DFT results

Al4N3P in P3m1 was studied in PBE+D3, where its volume per atom equals 13 A^3/atom.
Within r²SCAN+rVV10, Ge4S2SeTe in Pm is found to have a volume per atom of 24 A^3/atom.
Co2Cu2Si in Ccc2 was studied in GGA-PBE, where its volume per atom equals 12 A^3/atom.
Within GGA-PBEsol, GeSc2SeTe3 in Imm2 is found to have a volume per atom of 27 A^3/atom.
Within GGA-PBE, Al2Mn3Nb3 in R3m is found to have a volume per atom of 15 A^3/atom.
In3AlPAs3 in Pm was studied in GGA-PBE, where its volume per atom equals 27 A^3/atom.
HfO6Si2 in C2 was studied in GGA-PBE, where its volume per atom equals 16 A^3/atom.
NiS in Cmc2_1 was studied in PET-OMat-S (machine-learned potential), where its volume per atom equals 16 A^3/atom. Experiment gives NiS (R3m) a volume of 13.96 Å³/atom (diffraction).